{"formula": "K2VAs2", "sg": "No. 72", "xc": "r²SCAN", "theoretical E_gap [eV]": 0.2}
{"formula": "KB2AsO6", "sg": "No. 9", "xc": "HSE06", "theoretical E_gap [eV]": 4.5}
{"formula": "Ag2BaS2", "sg": "No. 164", "xc": "HSE06", "theoretical E_gap [eV]": 2.0}
{"formula": "CsTlBr3", "sg": "No. 225", "xc": "HSEsol", "theoretical E_gap [eV]": 0.9}
{"formula": "Cs3CoF6", "sg": "No. 225", "xc": "HSE06", "theoretical E_gap [eV]": 5.5}
{"formula": "RbLiCrO4", "sg": "P31c", "xc": "HSE06", "theoretical E_gap [eV]": 4.4}
{"formula": "chalcopyrite magnesium silicon arsenide", "xc": "r²SCAN", "theoretical E_gap [eV]": 1.5, "experiment": "band gap = 1.83 eV"}
{"formula": "ZrO(CN2)", "sg": "No. 44", "xc": "rev-vdW-DF2", "theoretical E_gap [eV]": 2.3}